Computed values

HSEsol run on MgZnCd₂Te₄ (space group Pm, monoclinic) finished: hole effective mass (harmonic mean over directions) = 0.315 mₑ, MgCdTe₂–ZnCdTe₂ mixing energy (Pmc21 endmembers as reference) = 5.085 meV/atom
MS2 run on Cd4ZnSe5 (space group I-4m2) finished: theoretical minimum direct band gap = 0.964 eV
DFT-r2SCAN run on LiMgH₃ (space group R3c, rhombohedral), [112̄0]–[11̄00] shear strain: +1.5% finished: theoretical bandgap = 4.66 eV
HISS run on Sr₂CuSi (space group R3m, rhombohedral), using the Sr₂CuGa cell parameters finished: total magnetic moment per atom = 0.14 Bohr magnetons per atom
DFT-r2SCAN run on TaAs (space group Immm) finished: calculated density = 12.09 g/cc, average nearest-neighbor distance ⟨dNN⟩ = 2.627 angstrom, unit-cell parameter a = 3.312 angstrom, lattice parameter b = 5.689 angstrom, c lattice constant = 7.457 angstrom, ⟨dNN⟩ (As site, 8-fold coordination) = 2.700 angstrom
DD-RSH-CAM run on AlN (space group R3m, rhombohedral) (remark: doubtful: the k-mesh, or the interpolation on it, may be too coarse) finished: theoretical minimum direct band gap = 6.527 eV; vs expt.: AlN (F-43m): smallest direct gap = 5.93 eV (film, spectroscopic ellipsometry)
mBEEF run on CO₂ (space group Pa3̄, cubic) finished: theoretical minimum direct band gap = 7.379 eV
N12 run on CdSnO₃ (space group Cmcm, orthorhombic), using the SrSnO₃ cell parameters finished: theoretical minimum direct band gap = 0.466 eV; vs expt.: unstrained CdSnO3 (Pnma): band gap = 3.0 eV (powder)
r2SCAN+rVV10 run on WZnAl₂ (space group I4̄m2, tetragonal) finished: ΔEf = -0.11 eV/atom
AM05 run on Ag₂Au (space group I4/mmm, tetragonal), using the Pd₂Au cell parameters finished: theoretical bandgap = 0.00 eV
v2-sregTM run on Ga₃Al₂N₄P (space group R3m, rhombohedral), ε_biax = -1% in the (101̄0) plane finished: mean density of states in a window of roughly ±0.2 eV centred on EF = 0.068 states/eV per atom
mBEEF run on TaNb₃As₄ (space group C2, monoclinic) (remark: doubtful: it includes the strain energy of another functional's geometry) finished: NbAs–TaAs mixing energy (I41md endmembers as reference) = -1.505 meV/atom